Simulation summary

formula & space group & case & theory & result & lab value \\
\hline
YZn2Ge & P4/mmm & +1.6% (001) biaxial strain & MN12-SX & theoretical Eg 0.0 eV & - \\
Rb2AgRhF6 & Fm-3m & - & DFT (LDA) & V/N 15 A^3/atom & - \\
HgSe & C2/m & - & vdW-DF3-opt2 & V/N 25 A^3/atom & HgSe (F-43m): volume 28.15 Å³/atom (diffraction) \\
CsRhSe2 & P-3m1 & - & HSEsol & theoretical lowest direct bandgap 2.076 eV & - \\